DFT results

## Mn1 Sn2 Te4 (100) surface (C2/m), 13.5 Å film
HSEsol results
calculated band gap: 0.00 eV

## cobalt pyrovanadate (010) surface (C2/m), 12.7 Å film
r²SCAN results
magnetic moment per atom: 0.55 μB per atom

## CoSe2 (Fd-3m)
PET-OMat-S (machine-learned potential) results
average volume per atom: 19.5 Å3/atom
experiment: CoSe2 (Pa-3): volume = 16.76 Å³/atom (diffraction)

## Au3 Ba1 Ga3 Sr2 Zn6 (Fmm2)
HSE06 results
calculated band gap: 0.00 eV

## Bi1 Sb1 Sc2 (P63/mmc), Cd_Sc, 1 in 16
N12 results
average DOS within approximately ±0.4 eV of the Fermi level: 0.343 states/eV per atom

## Al7 Co2 Fe2 (C2/m), Ni_Fe, 1 in 6
HSE06 results
remark: doubtful: the run may have ended in a false, metastable or unconverged electronic or spin state
average DOS within approximately ±0.4 eV of the Fermi level: 0.164 states/eV per atom
spin polarisation of the electronic states near the Fermi level: 11.65 %
total magnetization of the cell: 14.93 Bohr magnetons
largest atomic spin magnetic moment: 2.433 Bohr magnetons

## Ga1 Pt8 (110) surface (I4/mmm), 11.7 Å film
GGA-PBEsol results
average DOS within approximately ±0.2 eV of the Fermi level: 1.067 states/eV per atom

## silver bromide, film, in (110) orientation,, about 14 Å thick
GGA-PBEsol results
cell length a: 4.011 angstrom
b-axis lattice constant: 5.672 angstrom
average nearest-neighbor distance: 2.778 angstrom
vertical distance between the top and bottom atoms: 12.19 angstrom

## TaNiGa (I4mm), (110) surface, 12.1 Å film
LDA results
WF: 4.61 eV

## La2 Mn1 Ni3 Si4 (P-4m2)
r²SCAN results
average DOS within approximately ±0.4 eV of the Fermi level: 0.508 states/eV per atom
spin polarisation of the electronic states near the Fermi level: 10.93 %
largest atomic spin magnetic moment: 3.476 Bohr magnetons

## Pt2 Te1 (P63/mmc), P_Te, 1 in 8
HSE06 results
ΔE_sub: 0.02 eV

## ZrTiAs2 (R3m), (11-20) surface, 5.5 Å film
GGA-PBEsol results
average DOS within approximately ±0.2 eV of the Fermi level: 0.673 states/eV per atom

## Nb1 Sn1 Ti1 Zn1 (Pmmm)
HSE12s results
average DOS within approximately ±0.4 eV of the Fermi level: 0.389 states/eV per atom

## Al3 As1 P1 Sb1 (P1), V_Al^0 (site 2 of 6), 48-atom cell, from the pure elements
GGA-PBEsol results
remark: doubtful
formation enthalpy: 2.78 eV

## AgFeO2, (001) film, about 10 Å thick (on the ordered crystal's own axes), with Na for the outermost Ag
HISS results
remark: doubtful: the run may have ended in a false, metastable or unconverged electronic or spin state
largest atomic spin magnetic moment: 2.595 Bohr magnetons

## Ag6 F8 Ni1 (R-3), He_i^0, 30-atom cell
GGA-PBEsol results
average DOS within approximately ±0.4 eV of the Fermi level: 0.342 states/eV per atom
spin polarisation of the electronic states near the Fermi level: -53.42 %
total magnetization of the cell: 4.127 Bohr magnetons
largest atomic spin magnetic moment: 1.660 Bohr magnetons

## La2 Pt4 Si3 Sn1 (P-4m2), La_Pt^0 (site 1 of 3), 30-atom cell, from the pure elements
r²SCAN results
remark: doubtful: it includes the strain energy of another functional's geometry
formation enthalpy: 2.95 eV

## Co1 Ir1 La1 P2 (I-4m2), Ir_La^0, 25-atom cell
GGA-PBEsol results
average DOS within approximately ±0.4 eV of the Fermi level: 0.589 states/eV per atom

## C3 Ge1 Si4 (110) surface (Pmc21), 8.6 Å film
PBEsol+D3(BJ) results
calculated min. direct gap: 1.127 eV

## K1 Sb1 Sr1 (10-10) surface (P63/mmc), 10.0 Å film
mTASK results
electron affinity χ: 0.86 eV

## As1 Co1 Nd1 O1 (P4/nmm)
GGA-PBEsol results
E_f: -1.84 eV per atom

## Pd2PtGe2 (Cmc21), (100) surface, 3.8 Å film
PBEsol+DMFT results
maximum PM-phase persistent d-shell moment: 0.022 Bohr magnetons
maximum instantaneous local moment of a d shell: 0.710 Bohr magnetons
ratio of the quasiparticle effective mass to the band mass: 1.013

## As1 Ge2 Mg2 P1 Sb2 (C2)
GGA-PBEsol results
E_f: -0.12 eV per atom

## Nb1 S5 Se1 Sn2 (P1), In_Sn (next to 6 S), 1 in 8
vdW-DF3-opt2 results
average DOS within approximately ±0.4 eV of the Fermi level: 0.239 states/eV per atom

## Hf1 Se8 Sn1 Zr2 (P-3m1), Sn_Hf^0, 48-atom cell, from the pure elements
LDA results
remark: doubtful: it includes the strain energy of another functional's geometry
formation enthalpy: 3.33 eV

## PrRu2Ge2 (I4/mmm), neutral Ru vacancy, 25-atom cell
EV93 results
average DOS within approximately ±0.4 eV of the Fermi level: 1.191 states/eV per atom
spin polarisation of the electronic states near the Fermi level: 52.78 %
total magnetization of the cell: 11.27 Bohr magnetons
largest atomic spin magnetic moment: 2.015 Bohr magnetons

## Li6NCl3 (P-3m1)
TASK results
direction-averaged hole mass mh (harmonic mean): 1.429 mₑ

## Mg1 Na4 Se6 Si2 (C2), In_Si, 1 in 4
r²SCAN results
ΔE_sub: 1.18 eV

## KRuO4 (I41/a), Cs substituting for K, 1 in 4
PBEsol+DMFT results
maximum PM-phase persistent d-shell moment: 0.613 Bohr magnetons
maximum instantaneous local moment of a d shell: 1.724 Bohr magnetons

## TaNb2Co9 (R-3m), (0001) surface, 18.5 Å film
HSE06 results
average DOS within approximately ±0.2 eV of the Fermi level: 0.244 states/eV per atom
spin polarisation of the electronic states near the Fermi level: -2.08 %
largest atomic spin magnetic moment: 1.795 Bohr magnetons

## Sr1 Te3 (P-421m)
HSE06 results
calculated band gap: 1.15 eV

## Ag3 Ga2 La1 O6 (C2/m)
LDA results
remark: doubtful
direction-averaged hole mass mh (harmonic mean): 1.600 mₑ